Calculated properties

1. Ge₂Sb₂Te₅(010) in Cm, #8, film thickness 9.2 Å: WC (remark: doubtful: it includes the strain energy of another functional's geometry) surface formation energy 0.31 J/m²
2. hcp Pd(0001) in P6₃/mmc, #194, film thickness 11.4 Å: DFT (PBE) surface formation energy 1.24 J/m² [lab value: Pd (fcc, Fm-3m): mean surface energy 2.1 J/m²]
3. CuAl2 in I4/mmm, Ni substituting for Cu, 1 in 9: PBE+D3(BJ) ΔE_sub -0.89 eV
4. InTe in R3m: vdW-DF-cx volume per atom 35.8 Å3/atom [lab value: InTe (Fm-3m): volume 29.22 Å³/atom (diffraction)]
5. WReCo₂P₂ in Pmn2₁, #31: SevenNet-l3i5 (machine-learned potential) minimum optical phonon frequency ω_min at the Γ point (imaginary modes negative) 67.95 cm⁻¹
6. ordered Ba₀.₅Sr₀.₅Si₂(110) in C222₁, #20, film thickness 20.0 Å: RPBE (remark: doubtful: it includes the strain energy of another functional's geometry) surface formation energy 0.70 J/m²
7. AlBN2 in P3m1: GW (G0W0@PBE) calculated Eg 5.59 eV
8. ordered In₀.₂₅Al₀.₅Ga₀.₂₅As₀.₇₅Sb₀.₂₅(010) in Cm, #8, film thickness 8.3 Å: DFT-LDA (remark: doubtful: it includes the strain energy of another functional's geometry) surface formation energy 0.72 J/m²
9. Y2O3 in R-3c, neutral O vacancy, 30-atom cell, Y-rich: DFT (PBE) (remark: doubtful: it includes the strain energy of another functional's geometry) formation energy 0.72 eV
10. FeCo₂Ni(110) in P4/mmm, #123, film thickness 3.5 Å: vdW-DF-cx (remark: doubtful: it includes the strain energy of another functional's geometry) surface formation energy 2.85 J/m²
11. Fe2ZrSi2 in I4/mmm: PET-OMat-S (machine-learned potential) volume per atom 13.8 Å3/atom
12. Bi₂InSbTe₃Se₃, neutral Sb_Bi (next to 4 Se and 2 Te) in a sheet, 20-site supercell: DFT (PBE) ionization potential 5.43 eV
13. ordered In₀.₂₅Ga₀.₇₅Te in P3m1, #156, Fe_Ga (site 1 of 3), site fraction 1/12: PBE+D3(BJ) (remark: doubtful: the moment doesn't fit the electron count, so bands are partly filled on this k-mesh) net magnetic moment of the simulation cell (spin only) 3.208 μ_B, maximum site-projected spin moment 2.809 μ_B
14. ordered Cd₀.₅Zn₀.₅O(112̄0) in P3m1, #156, film thickness 8.4 Å: DFT-LDA CBM depth below vacuum 5.07 eV
15. KBa₂Nb₃O₉ in P3̄m1, #164: DFT (PBEsol) mean density of states in a window of roughly ±0.4 eV centred on EF 0.201 states/eV per atom
16. LiRuIn₂ in Fm3̄m, #225, Ge_In, site fraction 1/16: DFT (PBE) a-axis length 6.499 angstrom, average of the 8 shortest interatomic distances from the doping site 2.674 angstrom, relative change in volume per atom -1.166 %
17. Ca₂Co₂O₅ in Pbam, #55: hybrid DFT (HSE06) maximum site-projected spin moment 1.728 μ_B
18. L10 NiCu(110) in P4/mmm, #123, film thickness 5.2 Å: MACE-MPA-0 (machine-learned potential) surface formation energy 1.77 J/m²
19. ordered Ba₁.₅Sr₀.₅Bi(100) in Immm, #71, film thickness 8.0 Å: DFT (PBEsol) mean density of states in a window of roughly ±0.2 eV centred on EF 0.480 states/eV per atom
20. Nb3WSi8 in Immm, (010) surface, 8.1 Å film: MACE-MPA-0 (machine-learned potential) surface formation energy 1.97 J/m²
21. MnGa₂S₄, Cu_Mn in a sheet, site fraction 1/4: DFT (PBE) mean density of states in a window of roughly ±0.4 eV centred on EF 0.292 states/eV per atom, spin polarisation near the Fermi level 34.12 %, net magnetic moment of the simulation cell (spin only) 12.85 μ_B, maximum site-projected spin moment 3.718 μ_B
22. SnPt₂S₂Se₄ in C2, #5, 2D form, 1-layer: r2SCAN+D3(BJ) hole eff. mass (directional harmonic avg.) 1.007 m₀
23. Cu in Fm-3m, (001) surface, 9.1 Å film: PBEsol+D3(BJ) mean density of states in a window of roughly ±0.2 eV centred on EF 0.264 states/eV per atom
24. SnPbZrTiO₆ in R3m, #160: DFT (PBEsol) mean high-frequency relative permittivity 7.001, zero-frequency electronic refractive index (directional average) 2.646, birefringence (ne − no) -0.151